[MS2] Rb2LiAlF6 (space group #164), -3% isotropic strain within the (11-20) plane: calculated minimum direct band gap = 7.806 eV
[r2SCAN+D4] CaIn2O4 (space group P21/m): harmonic mean of the directional hole effective masses = 1.850 m_0
[r2SCAN] Sr2OIBr (space group #46), -1.5% isotropic strain within the (100) plane: lattice parameter a = 6.434 Å, unit-cell parameter b = 12.32 Å, c-axis length = 7.478 Å, density ρ = 4.461 g/cm3, mean NN distance = 2.705 Å, shortest center-to-vertex distance in the Br coordination polyhedron = 3.130 Å
[PBEsol] sphalerite ZnTe, +1.6% axial strain in the [111] direction (remark: doubtful): static dielectric constant κ = 11.7 [experiment: unstrained ZnTe (zincblende, F-43m): static permittivity 10.4]
[PBEsol] In5GaAl2O12 (space group #1): S-wave velocity of the polycrystalline material = 3.357 km s⁻¹, θ_D^el = 495.7 K
[PET-MAD-S 1.6 (machine-learned potential)] PbSnSSe (space group #166), -1% isotropic strain within the (0001) plane: energy relative to the unstrained structure = 1.106 meV/atom, average in-plane stress (tensile positive) = -0.652 GPa
[PBEsol] chalcopyrite AgAlS2 (space group #122), -1% axial strain in the [001] direction: static dielectric constant κ = 8.3
[evGW0@r2SCAN] Sr2In2O5 (space group #121), at the lattice parameters of Ba2In2O5: calculated minimum direct band gap = 3.035 eV
[PBEsol] cubic AlAs, at a pressure of 3 GPa: Hill shear modulus = 39.40 GPa, E_VRH = 102.3 GPa, elastic stiffness c11 = 119.2 GPa, elastic stiffness c12 = 67.56 GPa, elastic stiffness c44 = 52.31 GPa [experiment: AlAs (F-43m) at ambient pressure: shear modulus 42.4 GPa, Young's modulus 116 GPa; AlAs (zinc blende, F-43m) at ambient pressure: C12 57.2 GPa (300 K); AlAs (zincblende, F-43m) at ambient pressure: C11 119.9 GPa, C44 57 GPa (298 K)]
[PET-OMAD-S (machine-learned potential)] In2GaAs2P (space group #8): minimum optical phonon frequency ω_min at the Γ point (imaginary modes negative) = 56.00 cm⁻¹, average κ_L at 300 K = 15.91 W m⁻¹ K⁻¹, directionally averaged lattice thermal conductivity at 300 K without isotope scattering = 15.97 W m⁻¹ K⁻¹
[PBEsol] IrGaS (space group #31): cell volume per atom = 16.0 Å³/atom
[HSEsol] Hf2Sn (space group Cmmm): K_0 = 122 GPa
[r2SCAN] HgSe (space group #136): maximum phonon frequency at Γ (simulation cell) = 179.8 cm⁻¹
[PBEsol] NaAgSe (space group #67): density ρ = 4.350 g/cm3, mean NN distance = 2.599 Å, lattice parameter a = 6.944 Å, unit-cell parameter b = 8.216 Å, c-axis length = 5.615 Å, mean bond length between the Se site and its 2 nearest neighbours = 2.449 Å
[r2SCAN] MgAlIn2 (space group #119): D(E) averaged from about 0.2 eV below to about 0.2 eV above E_F = 0.374 states/eV per atom, Fermi velocity averaged over the Fermi surface = 13.16 10⁵ m/s
[r2SCAN] FeB-type MnB (space group #62): D(E) averaged from about 0.2 eV below to about 0.2 eV above E_F = 0.213 states/eV per atom, spin polarization near E_F = -21.42 %, maximum site-projected spin moment = 2.226 Bohr magnetons
[r2SCAN] RuWO5 (space group #38): D(E) averaged from about 0.2 eV below to about 0.2 eV above E_F = 0.235 states/eV per atom
[mBJ] Al4PAs2Sb (space group #111), -1.2% axial strain in the [110] direction: calculated electronic band gap = 1.33 eV
[PBEsol] Al2BAs3 (space group #44), -0.5% isotropic strain within the (100) plane: energy relative to the unstrained structure = 0.650 meV/atom, average in-plane stress (tensile positive) = -1.048 GPa
[LDA] PbO2 (space group #58), at a pressure of 4.5 GPa: minimum optical phonon frequency ω_min at the Γ point (imaginary modes negative) = 89.29 cm⁻¹
[PBEsol] In3Ga2P4Sb (space group #160), +1.6% isotropic strain within the (0001) plane: minimum optical phonon frequency ω_min at the Γ point (imaginary modes negative) = 28.64 cm⁻¹
[HSE06] Rb2MnI4 (space group I4/mmm), -2.25% biaxial strain in the (001) plane, other dimensions held: maximum phonon frequency at Γ (simulation cell) = 163.7 cm⁻¹, maximum site-projected spin moment = 4.636 Bohr magnetons, energy relative to the unstrained structure = 4.489 meV/atom, average in-plane stress (tensile positive) = -0.773 GPa
[HSE06] CsLaTe2 (space group #160): calculated minimum direct band gap = 2.852 eV
[PBEsol] YIrP2 (space group I-4m2): minimum optical phonon frequency ω_min at the Γ point (imaginary modes negative) = 128.2 cm⁻¹
[HISS] MoRh (space group #10), at the lattice parameters of NbRh: D(E) averaged from about 0.2 eV below to about 0.2 eV above E_F = 0.573 states/eV per atom
[LDA] KAsF4 (space group C2): m_e* = 1.77 m_0
[MVS] CsCl-type CoSi, -2.25% isotropic strain within the (001) plane: magnetization M = 0.34 μB per atom
[PET-OMAD-S (machine-learned potential)] HgZn3Te4 (space group #8): Hill shear modulus = 18.89 GPa, E_VRH = 49.85 GPa, maximum phonon frequency at Γ (simulation cell) = 182.2 cm⁻¹, Poisson's ratio from the Hill-averaged bulk and shear moduli = 0.319, longitudinal wave velocity of the polycrystalline aggregate = 3.343 km s⁻¹, S-wave velocity of the polycrystalline material = 1.722 km s⁻¹
[HSE06] Li2InCl3 (space group #71): density ρ = 2.866 g/cm3, mean NN distance = 2.569 Å, lattice parameter a = 4.130 Å, unit-cell parameter b = 5.223 Å, c-axis length = 12.62 Å, mean bond length between the In site and its 8 nearest neighbours = 3.337 Å
[mBEEF] CuAg (space group #59): cell volume per atom = 14.5 Å³/atom
[HSE06] LaAu2Ge2 (space group #139): enthalpy of formation = -0.66 eV atom⁻¹
[AM05] WRh3 (space group #194): cell volume per atom = 13.8 Å³/atom [experiment: volume 14.00 Å³/atom (diffraction)]